1. C₂H₁₂B₂N₂ (#14), at 2 GPa: r2SCAN+D3(BJ) mean atomic volume 6.5 A^3/atom; vs experiment: C2H12B2N2 (P21/c) at ambient pressure: volume = 7.55 Å³/atom (100 K, diffraction)